First-principles data

## Bi2 I1 In1 S4 (space group C2/m)
PET-MAD-S 1.6 (machine-learned potential) results
modulus of rigidity (Hill average): 18.69 GPa
VRH-averaged elastic modulus E: 45.90 GPa
isotropic Poisson ratio (VRH): 0.228
polycrystalline longitudinal sound velocity: 2.969 km/s
transverse sound velocity vt of the polycrystalline aggregate: 1.762 km/s
Debye temperature derived from elastic moduli: 193.2 K

## Sc2In3AlN6 (space group P3m1), +1.2% biaxial strain in the (0001) plane
r²SCAN results
cell volume per atom: 11.8 Å³ per atom

## Bi3 In3 Pd1 (space group I4mm)
vdW-DF2 results
remark: doubtful
mean density of states in a window of roughly ±0.2 eV centred on EF: 0.471 states/eV per atom

## Co1 Pt1 (space group P-3m1)
PET-OMat-S (machine-learned potential) results
cell volume per atom: 13.6 Å³ per atom
observed: Co1 Pt1 (P4/mmm): volume 13.34 Å³/atom (diffraction)

## Pt1 Ti1 (space group R-3m)
LAK results
calculated Eg: 0.00 eV

## CuGeF4 (space group C2/c)
PBEsol results
cell volume per atom: 13.1 Å³ per atom

## ordered Sr0.25Ca1.75Ni (space group P1), +3% (100) biaxial strain
PBEsol results
mean density of states in a window of roughly ±0.4 eV centred on EF: 0.836 states/eV per atom
ΔE vs. the undeformed cell: 6.904 meV per atom
direction-averaged in-plane stress σip (positive for tension): 1.199 GPa

## C5 Nb2 Ta2 Ti1 (space group R3m), pressurized to 4 GPa
rSCAN results
mean density of states in a window of roughly ±0.2 eV centred on EF: 0.293 states/eV per atom

## Ga2 Ge1 Te4 (space group R-3m)
HSE06 results
calculated Eg: 0.00 eV

## Mn8 V1 (space group I4/mmm)
PBEsol+DMFT results
maximum long-time d-shell magnetic moment in the paramagnetic phase: 1.179 Bohr magnetons
largest instantaneous d-shell magnetic moment: 2.270 Bohr magnetons
quasiparticle mass enhancement: 2.163

## CrN (chromium(III) nitride) (space group I4/mmm), -1% (110) biaxial strain
MVS results
magnetization M: 0.00 Bohr magnetons per atom

## Au2 Hf1 Rh6 (space group Immm)
SOGGA results
formation energy: -0.22 eV per atom